Simulation summary

With HSE06, we obtain for the (101) surface of Fe2PtPdNi2 (P4/mmm) (5.1 Å film) a theoretical E_gap of 0.00 eV.
Calculations on cubic CoPtZn2(110) (#225) (6.2 Å film) with HSE06 yield a theoretical E_gap of 0.00 eV.
With PBEsol+DMFT, we obtain for the (100) surface of CaRhAsF (P4/nmm) (10.0 Å film) a theoretical E_gap of 0.00 eV.
Calculations on tetragonal Ag8In(001) (#139) (8.3 Å film) with HSEsol yield a theoretical E_gap of 0.00 eV.
With HSE06+D3(BJ), we obtain for an atomically thin sheet of rhombohedral Bi3Te4 (#166) (1 layer) a theoretical E_gap of 0.00 eV.
With HISS, we obtain for Ca2PtP (Amm2) a theoretical E_gap of 0.00 eV.
With PBEsol, we obtain for tetragonal SrRhGa3(100) (#107) (13.0 Å film) a theoretical E_gap of 0.00 eV.
Calculations on monoclinic CaMgNbN3 (#5) with DD-r2SCANH yield a theoretical E_gap of 2.47 eV.
With HSE06, we obtain for hexagonal CaLaPd4Ge2(11-20) (#187) (6.5 Å film) a theoretical E_gap of 0.00 eV.
As measured, bulk MgCu2O3 (Pmmn) has a band gap of 1.0 eV. Calculations on the (010) surface of güggenite (MgCu2O3) (14.0 Å film) with PBEsol yield a theoretical E_gap of 0.00 eV.
Calculations on the (100) surface of CoTi2S4 (C2/m) (11.0 Å film) with HSE06 yield a theoretical E_gap of 0.00 eV.
With r2SCAN+SOC, we obtain for trigonal Sc2Ir3Zn(10-10) (#164) (11.5 Å film) a theoretical E_gap of 0.00 eV.
Calculations on monoclinic Sc6Hf3TiN8 (#8) with GAM yield a theoretical E_gap of 0.00 eV.
In experiments on bulk InP (F-43m), the band gap is 1.35 eV (300 K). With r2SCAN+D3(BJ), we obtain for the (001) surface of tetragonal indium phosphide (InP) (#136) (6.2 Å film) a theoretical E_gap of 0.75 eV.
With r2SCAN+SOC, we obtain for monoclinic Au6Ag2In(001) (#12) (8.2 Å film) a theoretical E_gap of 0.00 eV.
Calculations on a (001) surface slab of Rh2Ni3 (about 13 Å thick ({110} on the underlying cubic axes)) with HSE06 yield a theoretical E_gap of 0.00 eV.
Calculations on hexagonal Mg3Zr4(0001) (#176) (12.4 Å film) with HSE06 yield a theoretical E_gap of 0.00 eV.
With HSE06, we obtain for MgMnBr6 (P-1) a theoretical E_gap of 0.63 eV.
Experimentally, S (Fddd) has a band gap of 2.5 eV. Calculations on trigonal sulfur (S) (#154) with evGW0@r2SCAN yield a theoretical E_gap of 3.65 eV.
With PBEsol, we obtain for the (110) surface of Ir2PdGa3 (P4/mmm) (10.3 Å film) a theoretical E_gap of 0.00 eV.
With v2-sregTM, we obtain for a (110) surface slab of MgZr2Pt (about 12 Å thick) a theoretical E_gap of 0.00 eV.
Calculations on tetragonal Yb2NbAsO8 (#119) with HSE06 (remark: 4f levels left out) yield a theoretical E_gap of 5.98 eV.
With HSE06, we obtain for rhombohedral Ti2Ir3Sn2(11-20) (#160) (8.8 Å film) a theoretical E_gap of 0.00 eV.
Calculations on TaPtIn (F-43m) with TASK yield a theoretical E_gap of 1.49 eV.